InGaAl4As6 (P2), Sb(As) (next to 4 Al), 1 of 12 replaced / PBEsol / substitution energy: 0.80 eV
TiNbC<sub>2</sub> (R-3m, No. 166), v<sub>Nb</sub><sup>0</sup>, 28-atom host supercell / PBEsol / mean outward shift of the defect site's first shell of neighbours: 0.051 Å / largest shift of a host atom: 0.063 Å
2H-niobium diselenide, v<sub>Se</sub><sup>0</sup>, Nb-rich case, periodic cell with 24 atoms / MACE-MPA-0 (machine-learned potential) (remark: doubtful: it includes the strain energy of another functional's geometry) / formation energy: 1.60 eV
WSiC<sub>2</sub> (P3m1, No. 156) / PBE / density of states within about 0.4 eV of the Fermi level: 0.331 states/eV per atom
bcc Fe (Im-3m) / WC / volume: 10.9 Å³/atom [measured: volume 11.76 Å³/atom (298 K, diffraction)]
SnGeSi2O8 (Pm) / PBEsol+D3(BJ) / volume: 9.3 Å³/atom
GeYSbTe<sub>4</sub>, 2D sheet / PBE (remark: doubtful) / work function: 3.54 eV
ScVGe<sub>2</sub>Si<sub>2</sub> (Amm2, No. 38), (010) slab, 5.4-Å-thick slab / PBE (remark: doubtful: it includes the strain energy of another functional's geometry) / surface energy: 1.52 J/m2
VNbCN (P3m1, No. 156), Va<sub>Nb</sub><sup>0</sup>, in-plane strain: -1.5% biaxial, plane: (0001), cell size: 36 atoms, μ<sub>i</sub> = μ<sub>i</sub>(pure element) / SevenNet-l3i5 (machine-learned potential) / formation energy: 2.00 eV
CaAgZn (C2/m, No. 12) / PBEsol / shortest distance between two atoms: 2.566 Å
CaPbTi<sub>2</sub>O<sub>6</sub> (Pmm2, No. 25) / PBEsol / formation energy: -2.83 eV/atom
rhombohedral bismuth (R-3m, No. 166), (0001) slab, 15.5-Å-thick slab / WC / work function: 3.92 eV [measured: Bi (rhombohedral, R-3m): work function 4.4 eV (photoelectric)]
In3Sb3SeTe4S4 (Cm) / PBE+D3(BJ) / mean distance from Te to its 3 nearest neighbours: 2.938 Å / mean distance from S to its 3 nearest neighbours: 2.728 Å
Ba<sub>2</sub>SrHf<sub>3</sub>O<sub>9</sub> (Cmmm, No. 65) / PBE / density: 7.814 g/cm³ / mean distance to the nearest neighbour: 2.264 Å / lattice constant a: 5.935 Å / lattice constant b: 17.79 Å / lattice constant c: 4.194 Å / mean distance from Hf to its 6 nearest neighbours: 2.097 Å
tantalum metal (Im-3m, No. 229), Au<sub>Ta</sub>, 1 out of 32 / rVV10 / density of states within about 0.4 eV of the Fermi level: 1.120 states/eV per atom
aluminium niobate (Pbcn, No. 60), Cl<sub>O</sub> (next to 1 Al and 2 Nb), 1 out of 32 / r2SCAN / calculated widest gap near the Fermi level: 3.181 eV / calculated gap between filled and empty levels: 0.000 eV
Mg<sub>3</sub>ZnO<sub>4</sub> (P-43m, No. 215) / PBE / bulk modulus: 119 GPa
In<sub>3</sub>Al<sub>2</sub>P<sub>3</sub>As<sub>2</sub> (Cm, No. 8), v<sub>In</sub><sup>0</sup> (site 1 of 3), 30-atom cell, chemical potentials of the pure elements / r2SCAN / formation energy: 4.37 eV
Cu<sub>2</sub>InAlO<sub>4</sub> (R-3m, No. 166), Li<sub>i</sub><sup>0</sup>, 32-atom cell, chemical potentials of the pure elements / PBE / formation energy: 0.07 eV
HgZnS<sub>2</sub> (R3m, No. 160), O<sub>i</sub><sup>0</sup>, 28-atom cell, chemical potentials of the pure elements / SCAN (remark: doubtful: it includes the strain energy of another functional's geometry) / formation energy: -0.42 eV
Sn4S4Te3Se (P3m1), sheet, 1 layer / PET-MAD-S 1.6+D3(BJ) (machine-learned potential) / cleavage energy: 0.32 J/m2
paraguanajuatite (bismuth triselenide), 2D sheet, 1 layer thick / LDA / electron affinity: 5.14 eV
zinc-blende SiGe (F-43m), (110) surface, 4.0 Å film, hydrogen-capped / LDA / electron affinity: 2.89 eV
WMoS<sub>2</sub>Se<sub>2</sub> (Cm, No. 8) / HSE06@PBE / calculated smallest direct gap: 1.924 eV [measured: WMoS2Se2 (alloy, P63/mmc): optical gap 1.74 eV (nanostructure, UV-Vis absorbance)]